Calculated properties

Calculations on ZrMoN (P4/nmm) with r2SCAN+rVV10 yield a volume of 13.4 Å³ per atom.

With r2SCAN+rVV10, we obtain for C6I6 (P21/c) a volume of 24.9 Å³ per atom. In the lab, it shows a volume of 25.07 Å³/atom (100 K, diffraction).